Within MS-PBEl, a nanosheet of TaWS$_{4}$ in Pmmn (3 layers) is found to have an average DOS within approximately ±0.2 eV of the Fermi level of 0.380 states/eV per atom.
Within DFT-HSE06, Mg$_{11}$SbZn$_{6}$S$_{18}$ in P1 is found to have a length of lattice vector a of 8.895 Å, a unit-cell edge length b of 8.897 Å and a unit-cell parameter c of 11.24 Å.
A (110) surface slab of MoIr (about 10 Å thick ({100} on the underlying cubic axes), with Co for the outermost Ir) was studied in vdW-DF-cx (remark: doubtful), where its highest spin moment of any atom equals 0.616 μB.
Within SevenNet-l3i5 (machine-learned potential), a neutral Cs vacancy in Cs$_{2}$NiCl$_{5}$ in I4mm (32-atom cell, from the pure elements) is found to have a formation energy of 4.85 eV.
Within HISS+SOC, a nanosheet of PdTeO$_{3}$ in P2$_{1}$/m (1 layer) is found to have a conduction-band effective mass of 1.34 m_e.
Within DFT (LDA), Ca$_{2}$LaYGa$_{4}$Si$_{4}$ in C2/m is found to have an average DOS within approximately ±0.4 eV of the Fermi level of 0.353 states/eV per atom.
ScOF in P4$_{1}$2$_{1}$2 was studied in DFT-HSE06, where its length of lattice vector a equals 4.884 Å and its unit-cell parameter c equals 6.370 Å.
A (10-10) slab of hexagonal Laves phase ZrV$_{2}$ (8.9 Å film) was studied in DFT-HSE06 (remark: doubtful: it includes the strain energy of another functional's geometry), where its E$_{surf}$ equals 1.87 J/m².
Ir$_{4}$Bi$_{3}$AsS$_{4}$ in R3 was studied in PET-OMAD-S (machine-learned potential), where its ΔH$_{f}$ equals -0.36 eV per atom.
Fe5Al4Si in P4/mmm was studied in DFT-PBEsol, where its average DOS within approximately ±0.2 eV of the Fermi level equals 1.014 states/eV per atom, its spin polarization around the Fermi energy equals -56.25 %, its arithmetic mean of the Voigt and Reuss shear moduli equals 119.5 GPa, its Young's modulus (Voigt–Reuss–Hill average) equals 299.4 GPa, its second-order elastic constant C$_{11}$ equals 315.0 GPa and its second-order elastic constant C$_{12}$ equals 152.5 GPa.
CoPtGe$_{2}$ in P2$_{1}$/m was studied in DFT-r2SCAN, where its length of lattice vector a equals 5.359 Å, its unit-cell edge length b equals 3.561 Å and its unit-cell parameter c equals 6.118 Å.
Within r²SCAN+D3(BJ), a (010) slab of Sc$_{6}$Sb$_{3}$AsSe$_{2}$ in C2/m (17.7 Å film) is found to have an E$_{surf}$ of 1.18 J/m².
A neutral La vacancy in MgLa$_{3}$O in Pm-3m (40-atom cell) was studied in HSE12, where its average DOS within approximately ±0.4 eV of the Fermi level equals 0.642 states/eV per atom.
Within DFT-PBEsol, YMoO$_{3}$ in Pnma (remark: not the ground state) is found to have an average DOS within approximately ±0.4 eV of the Fermi level of 0.499 states/eV per atom, a spin polarization around the Fermi energy of 26.24 % and a highest spin moment of any atom of 0.454 μB.
Within DFT-r2SCAN, a neutral Sr vacancy (site 1 of 2) in Sr2GeO4 in P21/m (28-atom cell) is found to have a mean radial displacement of the defect's first coordination shell (positive outward) of 0.244 Å and a largest host-atom relaxation distance of 0.697 Å.
Within DFT (LDA), a (100) slab of Zr$_{3}$TiN$_{4}$ in I4/mmm (11.2 Å film) (remark: doubtful: it includes the strain energy of another functional's geometry) is found to have an E$_{surf}$ of 1.79 J/m².
Within MACE-MPA-0 (machine-learned potential), TiAgAl$_{3}$ in P3m1 is found to have a volume per atom of 18.2 A^3/atom.
MoSiC$_{2}$ in R3m was studied in DFT-r2SCAN, where its length of lattice vector a equals 3.106 Å and its unit-cell parameter c equals 16.69 Å.
A Pb-on-In substitution (site 1 of 5) in In$_{5}$AlN$_{4}$As$_{2}$ in P3m1 (1 in 15) was studied in r²SCAN+SOC (remark: doubtful: it includes the strain energy of another functional's geometry), where its ΔE$_{sub}$ equals 1.00 eV.
A (100) slab of U$_{2}$Co$_{2}$Al in P4/mbm (7.0 Å film) was studied in PET-OMat-S (machine-learned potential), where its E$_{surf}$ equals 1.92 J/m².
Sc$_{5}$AlN$_{6}$ in Cmmm was studied in PET-OMAD-S (machine-learned potential), where its ΔH$_{f}$ equals -1.91 eV per atom.
Within DFT-r2SCAN, a (100) slab of U$_{2}$Pd$_{2}$Sn in P4/mbm (3.7 Å film) is found to have a computed electronic band gap of 0.00 eV. When bulk U2Pd2Sn (P4/mbm) is measured, the band gap is 0 eV (a metal, no gap).
Within r²SCAN+D3(BJ), Lu$_{2}$CCl$_{2}$ in R-3m is found to have a volume per atom of 20.1 A^3/atom.
Within DFT-HSE06, a (010) slab of Ba$_{2}$SrAl$_{2}$As$_{4}$ in C2/m (4.2 Å film) is found to have an EA of 1.89 eV.